## GeSnO3 [Amm2], at 2.5 GPa
HSEsol results
calculated energy band gap: 2.45 eV

## Cd₄S₃Se [#12], -0.5% biaxial strain in the (001) plane
r²SCAN results
calculated energy band gap: 0.31 eV

## Y₃Sc₂In₃N₈ [#6], -1.5% uniaxial strain along [010]
HSEsol results
calculated energy band gap: 2.24 eV

## WMoO6 [P4cc]
PBEsol results
calculated energy band gap: 0.81 eV

## Sb₄S₂TeSeI₄ [#6], +2.4% shear strain between [010] and [100]
HSE06@PBE results
calculated energy band gap: 1.65 eV

## W2Mo2SSe7 [P3m1], -2.4% biaxial strain in the (0001) plane
PBE0@PBE results
calculated energy band gap: 1.75 eV

## α-Si3N4 [P31c], +0.5% biaxial strain in the (0001) plane
HSE06@PBE results
calculated energy band gap: 6.00 eV
lab value: unstrained Si3N4 (P31c): optical gap 5.6 eV (powder, diffuse reflectance edge)

## In3AlO6 [R3], +2% biaxial strain in the (10-10) plane
HSE06@PBE results
calculated energy band gap: 3.33 eV

## CuScO₂ [#160], on the lattice of CuGaO2
r²SCAN results
remark: doubtful: so small a gap may close between the k-points
calculated energy band gap: 0.02 eV
lab value: unstrained CuScO2 (3-layer polytype, R-3m): optical gap 3.88 eV (powder, UV-vis absorption spectra)

## CdZn₃S₄ [#156]
GW (G0W0 from PBEsol) results
calculated energy band gap: 2.61 eV
lab value: Cd0.25Zn0.75S (alloy, P63mc): band gap 3.2 eV (film, optical absorption)

## Ga₂AlAsSb₂ [#44], -2% biaxial strain in the (001) plane
PBE0@PBE results
calculated energy band gap: 1.57 eV

## GeSi2 [P3m1], -3% uniaxial strain along [0001], other dimensions held
GW (G0W0 from PBE) results
calculated energy band gap: 0.62 eV

## Ag₄ClI₃ [#156], -1% uniaxial strain along [11-20]
r2SCAN+D3(BJ) results
calculated energy band gap: 1.47 eV

## β-Hg2MoO4 [P21/c], +1.6% uniaxial strain along [001]
LDA results
calculated energy band gap: 1.84 eV

## CoPt₂Ni₂ [#44]
r2SCAN+rVV10 results
calculated energy band gap: 0.00 eV

## MgZn₅S₆ [#156], on the lattice of CdZn5S6
PBE results
calculated energy band gap: 1.93 eV